Crystal  Symmetry  Case  Theory  Volume [Å³/atom]  expt.
Ba₂CaBi₂ intermetallic  P3̄m1, no. 164  -  HSE06  43.2  -
ordered In₀.₈Ga₀.₂P  I4̄, no. 82  -  PBEsol  24.2  -
HfRuI6  P-31m  +1.5% biaxial strain in the (0001) plane  PET-MAD-S 1.6+D3(BJ) (machine-learned potential)  35.8  -
greenockite (cadmium monosulfide)  -  -  Stillinger-Weber (force field)  24.8  volume 25.12 Å³/atom (diffraction)